Simulation summary

When CoNiB (space group Ima2) is calculated with DFT (PBE) (remark: doubtful: it includes the strain energy of another functional's geometry), the ΔH<sub>f</sub> is -0.24 eV per atom. When In<sub>4</sub>GaAlN<sub>6</sub> (space group Cm) is calculated with PET-OMAD-S (machine-learned potential), the ΔH<sub>f</sub> is -0.35 eV per atom. When HfTiO<sub>4</sub> (hafnium titanate) (space group C2/m) is calculated with DFT (PBEsol), the ΔH<sub>f</sub> is -3.29 eV per atom. Experiment gives HfTiO4 (orthorhombic alpha-PbO2 type, disordered, Pbcn) a formation enthalpy of -2034 kJ/mol (powder, 298 K, oxide-melt solution calorimetry with tabulated oxide enthalpies). When Mg<sub>8</sub>As<sub>4</sub>Br<sub>3</sub>Cl (space group R-3m) is calculated with PBE+D3, the ΔH<sub>f</sub> is -1.01 eV per atom. When Li3Ga2AlO6 (space group C2/m) is calculated with DFT (PBE) (remark: doubtful: it includes the strain energy of another functional's geometry), the ΔH<sub>f</sub> is -2.18 eV per atom. We ran DFT (PBEsol) on VW<sub>2</sub>SiGe<sub>5</sub> (space group Cm) and found that its ΔH<sub>f</sub> is -0.16 eV per atom. We ran MACE-MPA-0 (machine-learned potential) on GaBSb<sub>2</sub> (space group P3m1) and found that its ΔH<sub>f</sub> is 0.26 eV per atom. We ran PBE+D3(BJ) on a sheet of CdCl<sub>2</sub> (cadmium chloride) (space group R-3m) (number of layers: 1) and found that its ΔH<sub>f</sub> is -1.13 eV per atom. When YSi2TaO8 (space group I-4m2) is calculated with MACE-MPA-0 (machine-learned potential), the ΔH<sub>f</sub> is -3.11 eV per atom. When CoNiGeSi (space group Pmc2<sub>1</sub>) is calculated with MACE-MPA-0 (machine-learned potential), the ΔH<sub>f</sub> is -0.40 eV per atom. We ran rev-vdW-DF2 on a sheet of WMo2S3Se3 (space group Cm) (1 layer) (remark: doubtful: it includes the strain energy of another functional's geometry) and found that its ΔH<sub>f</sub> is -0.75 eV per atom. When KLaZrSnO<sub>6</sub> (space group I4/mmm) is calculated with DFT (PBEsol) (remark: doubtful: it includes the strain energy of another functional's geometry), the ΔH<sub>f</sub> is -2.78 eV per atom.